{"formula": "rhodplumsite (Rh3Pb2S2)", "xc": "r²SCAN", "volume [Å³/atom]": 19.1}
{"formula": "Ba3 Na2", "sg": "I4/mmm", "xc": "r2SCAN+rVV10", "volume [Å³/atom]": 54.9}
{"formula": "Th4Co3Sb8", "sg": "P-42m", "xc": "r2SCAN+rVV10", "volume [Å³/atom]": 24.5}
{"formula": "gamma-magnesium orthogermanate", "observed": "volume = 10.01 Å³/atom (diffraction)", "xc": "r2SCAN+rVV10", "volume [Å³/atom]": 9.9}